First-principles data

Q: What does DFT (r2SCAN) give for cubic SrVO3 (Pm-3m) (remark: the magnetic order is undecided)?
A: The maximum local magnetic moment is 0.82 μ_B, the saturation magnetization is 0.21 T, the magnitude of the spin polarisation of the Fermi-level density of states is 99 % and the ferromagnetic stabilization energy relative to the lowest competing magnetic order is 3.6 meV per magnetic atom.

Q: What does a learned potential, on slabs that it relaxed and DFT didn't give for LiMgCu4 intermetallic (F-43m) (face: (1 0 0))?
A: The mean surface energy γ of the equilibrium morphology (slabs relaxed by ML force field, not by DFT) is 1.34 J m⁻², the area fraction of the dominant facet family in the Wulff shape (MLIP-relaxed slabs, no DFT relaxation) is 38 %, the flatness of the equilibrium crystal shape from slabs relaxed with a machine-learning potential rather than DFT is 1, the elongation of the Wulff polyhedron based on surface slabs relaxed by a machine-learned force field instead of DFT is 1, the sphericity of the equilibrium crystal shape from slabs relaxed with a machine-learning potential rather than DFT is 0.98 and the area fraction of {100} facets in the Wulff shape (MLIP-relaxed slabs, no DFT relaxation) is 12 %.

Task: estimate the r²SCAN+U result for Sr2PbO4-type manganese orthogermanate.
Answer: modulus of rigidity 73 GPa and modulus of elasticity 194 GPa

Q: What does DFT (r2SCAN) give for the cesium nickel silicide CsNi8Si8 (P4/m)?
A: The magnetic moment is 0.00 Bohr magnetons per atom.

Q: What does DFT (r2SCAN) give for Li2CdZn2SnS6 (P-4)?
A: The magnetic moment is 0.00 Bohr magnetons per atom.

Q: What does r²SCAN+rVV10 give for aluminium vanadate (C2/m)?
A: The E_form is -2.91 eV atom⁻¹.

Task: estimate the DFT (r2SCAN) result for SrLaAlTiO6 (F-43m).
Answer: bulk modulus B_0 200 GPa

Q: What does DFT (r2SCAN) give for TiMo2 intermetallic (Cmmm)?
A: The magnetic moment is 0.00 Bohr magnetons per atom.

Q: What does r²SCANh give for TlAg31S16 (Imm2)?
A: The magnetic moment is 0.00 Bohr magnetons per atom.

Q: What does DFT (r2SCAN) give for B2AsP(10-10) (P3m1)?
A: The surface energy σ is 1.35 J m⁻².

Q: What does hybrid DFT (HSE06) give for tetradymite-type Sb2Te2Se (R-3m)?
A: The computed E_g (direct) is 0.21 eV and the computed electronic band gap E_g with SOC included is 0.15 eV.
Measurements on it find a band gap of 0.34 eV (296 K, optical transmission).

Q: What does r²SCAN+rVV10 give for RbHfON (P4/nmm)?
A: The bulk modulus B_0 is 80 GPa.

Task: estimate the DFT (r2SCAN) result for Ba3Si6O12N2(111) (Cm).
Answer: surface energy σ 0.95 J m⁻²

Task: estimate the DFT (r2SCAN) result for a neutral oxygen vacancy in lead scandium oxide PbSc2O4 (Pnma).
Answer: total magnetic moment change ΔM upon vacancy formation 0.00 μ_B

Task: estimate the DFT (r2SCAN) result for bismuth indate (I4/m).
Answer: computed band gap E_g 2.81 eV

Task: estimate the DFT (r2SCAN) result for Pd4Hg3Cd (I4/mmm).
Answer: bulk modulus B_0 129 GPa

Task: estimate the DFT (r2SCAN) result for the calcium rhodium oxide CaRhO3 (Pnma).
Answer: mean atomic volume 11.2 Å3/atom

Q: What does DFT (r2SCAN) give for NdOs4P12 skutterudite(100)?
A: The surface energy σ is 1.41 J m⁻².

Task: estimate the hybrid DFT (HSE06) result for Mo2Re3O2N8H5 (P3m1).
Answer: computed band gap E_g 0.00 eV

Q: What does hybrid DFT (HSE06) give for half-Heusler MgNiSb (F-43m)?
A: The E_form is -0.48 eV atom⁻¹.

Q: What does DFT (r2SCAN) give for a (0001) slab of potassium hafnium nitride KHf2N3 (P63/mmc)?
A: The surface energy σ is 0.84 J m⁻².

Task: estimate the r²SCAN+rVV10 result for a neutral indium vacancy in lithium copper indium sulfide LiCuIn2S4 (I-4).
Answer: total magnetic moment change ΔM upon vacancy formation 2.9 μ_B

Task: estimate the HSE06+D3 result for Sc2GaAlS6 (R3m).
Answer: computed E_g (direct) 2.62 eV, computed electronic band gap E_g with SOC included 2.45 eV, mass density 3.10 g/cc and energy above the convex hull of competing phases 37 meV/atom

Task: estimate the hybrid DFT (HSE06) result for SrPoO3 (Pna21).
Answer: computed E_g (direct) 3.51 eV

Q: What does DFT (r2SCAN) give for the (110) surface of Ni2CuSi (P4/mmm) (no spin)?
A: The surface energy σ is 1.61 J m⁻².

Task: estimate the HSEsol result for PbMg3Cd4Zn8Se16 (P-4m2).
Answer: computed band gap E_g 1.03 eV

Q: What does DFT (r2SCAN) give for ZnAlSbTe (P2221)?
A: The computed band gap E_g is 1.39 eV.

Q: What does DFT (r2SCAN) give for W2Ru5SiB2 (P4/mbm)?
A: The mean atomic volume is 12.1 Å3/atom.

Q: What does DFT (r2SCAN) give for palladium dioxide (Pa-3)?
A: The bulk modulus B_0 is 242 GPa.

Q: What does r²SCAN+rVV10 give for a neutral Ra vacancy in Li4Ra3Bi4 (Immm)?
A: The total magnetic moment change ΔM upon vacancy formation is 0.00 μ_B.

Task: estimate the DFT (r2SCAN) result for Cu3Se2S(110) (Cmcm).
Answer: electron work function 5.28 eV

Task: estimate the r²SCAN+D4 result for TaWSe4 (P2/m).
Answer: computed band gap E_g 0.00 eV